Simulation summary

ordered Sn0.25Ge0.75Se0.25Te0.75 (Cm, #8); DFT-PBE; shortest distance from Te to its first shell of neighbours 2.837 Å; longest distance from Te to its first shell of neighbours 3.239 Å
InGaO3 (Cm, #8); DFT-PBEsol; mean electron mass 0.19 m_e
Cd4Se3Te (Cm); DFT-r2SCAN; shortest distance from Cd to its first shell of neighbours 2.646 Å; longest distance from Cd to its first shell of neighbours 2.826 Å
ordered MgSn0.5Ge0.5O2 (Cm, #8); HSE06@PBE; theoretical band gap 1.92 eV
LiGaO2 (P4/mmm, #123), +0.8% axial strain in the [001] direction; SevenNet-l3i5+D3(BJ) (machine-learned potential); volume 8.4 Å³/atom; vs lab value: unstrained LiGaO2 (Pna21): volume = 10.75 Å³/atom (diffraction)
ordered Sn0.5Ge0.5Se2 (P2_1/c, #14), +0.8% axial strain in the [010] direction; DFT (LDA) (remark: doubtful); density of states within about 0.4 eV of the Fermi level 0.261 states/eV per atom
ZrWAg2S4 (P3m1), at 1 GPa; DFT-PBE; lattice constant a 3.351 Å; lattice constant c 15.61 Å; density 6.769 g/cm³; mean distance to the nearest neighbour 2.487 Å
α-NaS, +3% axial strain in the [11-20] direction; DFT-PBE (remark: doubtful: it includes the strain energy of another functional's geometry); energy relative to the unstrained cell 0.680 meV/atom
LaBi2FeO6 (R3); DFT-PBEsol (remark: doubtful); hole mass (harmonic mean over directions) 2.042 m_e
ordered In0.25Ga0.25Al0.5Sb (P-4m2, #115); DFT-PBE; lattice constant a 4.475 Å; lattice constant c 12.64 Å; density 4.761 g/cm³; mean distance to the nearest neighbour 2.722 Å
ordered MoS1.25Se0.75 (P3m1, #156), under biaxial strain of -2% in the (0001) plane; GFN1-xTB (tight binding) (remark: doubtful: it relaxed to a cell whose proportions differ from the given one's by over 8%); volume 18.1 Å³/atom
Hf2VCN2 (P-3m1, #164); SevenNet-0 (machine-learned potential); lowest optical phonon at the zone centre (negative if imaginary) 91.74 cm⁻¹
CoTe (Cmcm, #63); WC; density of states within about 0.4 eV of the Fermi level 0.840 states/eV per atom
ScTiO3 (R3m, #160); MACE-MPA-0 (machine-learned potential) (remark: without LO-TO splitting); top optical phonon 575 cm-1
AgAl3 (Pm-3m, #221); DFT-r2SCAN; density of states within about 0.2 eV of the Fermi level 0.323 states/eV per atom; mean Fermi velocity 13.73 10⁵ m/s
cubic perovskite SrSnO3; GW (G0W0@PBE); theoretical band gap 3.02 eV; vs lab value: SrSnO3 (perovskite, Pnma): optical gap = 4.06 eV
Sr2HfFeO6 (Fm-3m, #225), non-spin-polarized; DFT-PBE; lattice constant a 7.903 Å; density 6.802 g/cm³; mean distance to the nearest neighbour 2.089 Å
ordered GaSe0.5S0.5 (P3m1, #156), +2% [11-20] uniaxial strain, lateral dimensions fixed; PBE+D3(BJ); theoretical smallest direct gap 0.800 eV
rock-salt LiCl (Fm-3m, #225); GW (G0W0@LDA); theoretical smallest direct gap 9.238 eV; vs lab value: band gap = 9.4 eV (rock salt, mostly low-temperature values)
Ni2Cu3 (C2/m, #12); DFT-PBEsol (remark: doubtful); density of states within about 0.2 eV of the Fermi level 0.720 states/eV per atom
delta′-NbN; PET-OMat-S (machine-learned potential) (remark: without LO-TO splitting); top optical phonon 643 cm-1
Cr7MoN8 (Cm); MACE-MPA-0 (machine-learned potential); volume 8.5 Å³/atom
β-FeSO4, +3% axial strain in the [001] direction; B3LYP; net moment 0.67 μB/atom
hexagonal BN; DFT (LDA); volume 8.7 Å³/atom; vs lab value: volume = 9.04 Å³/atom (diffraction)
Sr2SiCO6 (R32, #155); PET-OMat-S (machine-learned potential); volume 15.8 Å³/atom
1T-NbSe2, under biaxial strain of -1% in the (0001) plane; PBE+D3(BJ); volume 20.4 Å³/atom; vs lab value: unstrained NbSe2 (P-6m2): volume = 22.24 Å³/atom (diffraction)
Sc2AlIn3N6 (P1, #1), at a pressure of 5 GPa; DFT-PBEsol; theoretical band gap 1.91 eV
Cu2O (Pn-3m, #224), -1.5% axial strain in the [111] direction; DFT-PBE; volume 13.3 Å³/atom; vs lab value: unstrained Cu2O (Pn-3m): volume = 12.96 Å³/atom (diffraction)
Ba2SnNbO6 (P4/mmm); SevenNet-l3i5 (machine-learned potential); elastic constant C44 71.03 GPa; Poisson's ratio (Hill average) 0.254; longitudinal speed of sound in a polycrystal 6.016 km/s; transverse speed of sound in a polycrystal 3.457 km/s; elastic Debye temperature 466.7 K
ordered CoNiGe0.5Si1.5 (Pm, #6), (001) biaxial strain, ε∥ = +2.4%, ε⊥ = 0; GFN1-xTB (tight binding); energy relative to the unstrained cell 13.84 meV/atom; mean in-plane stress, positive in tension 6.267 GPa
ordered Ga0.5Al0.5As (Cm, #8); r2SCANh; theoretical band gap 1.75 eV
Rb3PtVO4 (Cmcm, #63); PBE+U; volume 20.3 Å³/atom